[HSE06+D3] cubic potassium niobate (KNbO3) (No. 221): cell volume per atom = 12.4 Å³/atom; vs experimental value: KNbO3 (P4mm): volume 12.98 Å³/atom (diffraction)
[optB88-vdW] CsNbB2O6 (Pmn21): E_form = -2.74 eV atom⁻¹
[vdW-DF-cx] BaCuTeF (P4/nmm): E_form = -1.98 eV atom⁻¹
[r2SCAN] perovskite neodymium scandate: bulk elastic modulus = 174 GPa